- La₂RuN₃(023) surface (space group C2/c): r2SCAN+rVV10 surface energy σ 1.2 J/m^2
- samarium ferrite (space group R3c): r2SCAN+U, with HSE06's ε∞ εs 32
- MgAl₃SiP₅ (space group P2₁): r2SCAN, of the electrons alone, at long wavelengths optical anisotropy Δn 0.061, optical index n 2.742
- CuAl2-type Ta₂Ni(301) surface (space group I4/mcm), non-spin-polarized: r²SCAN work function Φ 4.0 eV
- PaRuGe (space group Pnma): r²SCAN transport spin polarisation Pt (negative for minority spin) 0.00 %, minimum plasma frequency over all directions 1.63 eV, maximum plasma frequency over all directions 1.77 eV, ρλ product 34.9 10⁻¹⁶ Ω m², ρλ figure of merit along the optimum axis 32.9 10⁻¹⁶ Ω m², resistivity scaling figure of merit ρ0 × λ (worst axis) 37.5 10⁻¹⁶ Ω m²
- antimony dioxide (space group Fd3̄m): r2SCAN+rVV10 E_f -1.0 eV/atom; vs experiment: Sb2O4 (cervantite, Pna21): formation enthalpy -907.5 kJ/mol, or -1.568 eV/atom (298.15 K)
- CaSc₄O₆ (space group Cmcm): r²SCAN E_f -3.5 eV/atom
- YNbRu₄Sn₂ (space group P4/mmm): r²SCAN mean atomic volume 17 Å^3/atom
- TlAl₃Te₅ (space group P2₁3): Boltzmann equation in r2SCAN proportion of the phonon thermal conductivity due to interband tunnelling at 300 K in r2SCAN 24 %, ratio of κL in the most conductive direction to that in the least conductive at 300 K (Boltzmann transport, r²SCAN) 1.00, lattice thermal conductivity along the least conductive direction at 300 K (BTE, r2SCAN) 0.52 W m⁻¹ K⁻¹, mode-averaged phonon linewidth normalized by frequency at 300 K with the r2SCAN meta-GGA 1.9 %, average lattice thermal conductivity at 300 K from the Boltzmann transport equation with r2SCAN 0.52 W m⁻¹ K⁻¹
- GaIrTeO₆ (space group P4₂nm): HSE06 E_f -1.2 eV/atom
- Al2Si5C5N2 (space group R3m): HSE06 electron Fermi-surface complexity factor calculated with the HSE06 hybrid functional 3.4, me* (HSE06, lightest direction) 0.31 mₑ, me* (HSE06, heaviest direction) 0.73 mₑ, HSE06 minimum direct CB1–CB2 splitting near the CBM 0.86 eV, assured electron complexity factor (HSE06) 3.4, assured electron DOS mass mde calculated with the HSE06 hybrid functional 0.87 mₑ
- Ga₂Ge₂As (space group I4₁/amd): r²SCAN E_f -0.1 eV/atom
- ScWC2 (space group I41/amd): PBEsol total magnetic moment per atom 0.0 μ_B/atom
- BeZn₂GeP₂Se₂ (space group Pmm2), temperature: 300: Boltzmann equation in PET-MAD, on a structure that the potential relaxed and DFT didn't average κL at 300 K (MLIP, BTE) 20.23 W m⁻¹ K⁻¹, phonon thermal conductivity in the direction of highest conductivity at 300 K from Boltzmann transport calculations with an ML potential 24.28 W m⁻¹ K⁻¹, Boltzmann-transport lattice thermal conductivity κl along the poorest-conducting direction at 300 K from a machine-learned force field 14.15 W m⁻¹ K⁻¹, lattice thermal conductivity anisotropy ratio κ_max/κ_min at 300 K (BTE, machine-learned potential) 1.72, κL,avg (300 K, isotopically pure, BTE, MLIP) 21.79 W m⁻¹ K⁻¹, mean ratio of phonon linewidth to phonon frequency at 300 K from the Boltzmann equation with MLIP force constants 0.63 %
- PtGe (space group Cmcm): a learned potential, on a structure that the potential relaxed and DFT didn't MLIP-relaxed volume (no DFT relaxation) 16.52 Å^3/atom, ΔEf with both energy and relaxation from an ML potential instead of DFT -0.178 eV/atom, energy relative to competing phases from a machine-learning potential, on a geometry optimized with the potential but not with DFT 292 meV atom⁻¹; vs experiment: PtGe (Pnma): volume 16.14 Å³/atom (diffraction); PtGe (Pnma): formation enthalpy -91 kJ/mol (by direct synthesis calorimetry)
- Zr₈ON₇ (space group Fm3̄m): r²SCAN modulus of rigidity (G) 143 GPa, Young's modulus E 360 GPa
- Mg₆Cd₂SeS₇ (space group P3m1), temperature: 300: Boltzmann equation in the hybrid HSE06 direction-averaged lattice thermal conductivity κ_lat at 300 K from the HSE06 phonon BTE 10.66 W m⁻¹ K⁻¹, HSE06-BTE phonon thermal conductivity at 300 K, minimised over all directions 2.76 W m⁻¹ K⁻¹, HSE06 Boltzmann-transport lattice thermal conductivity anisotropy (highest/lowest direction) at 300 K 5.29, mean relative phonon linewidth at 300 K (BTE, HSE06) 1.05 %, proportion of lattice thermal conductivity due to interband phonon tunnelling at 300 K (Boltzmann transport, HSE06) 1.55 %
- Zn₃BeSi₄N₈ (space group P2₁): r2SCAN with the gap of HSE06, with independent particles largest principal refractive index in the long-wavelength limit 2.09, single-oscillator energy E0 10.3 eV
- Sr4TiNb3O12 (space group Im-3m), (210) surface: r²SCAN surface energy σ 1.5 J/m^2
- CuHgCdAlTe₄ (space group I4̄): r2SCAN+rVV10 mean atomic volume 31 Å^3/atom
- Sc₂B₂Se (space group P6̄m2): r²SCAN mass density 4.61 g/cc, energy relative to the most stable decomposition products 137 meV atom⁻¹, total density of states (TDOS) at EF 0.39 per eV per atom
- Bi₂O₂(TeO₃) (space group Cmce): r2SCAN+rVV10 mean atomic volume 16 Å^3/atom; vs experiment: Bi2O2(TeO3) (Aem2): volume 16.48 Å³/atom (diffraction)
- silver indium disulfide(112̄0) surface (space group R3̄m): r²SCAN surface energy σ 0.4 J/m^2
- Zn3Ta2N3 (space group R-3m), (10-11) surface: r²SCAN surface energy σ 1.3 J/m^2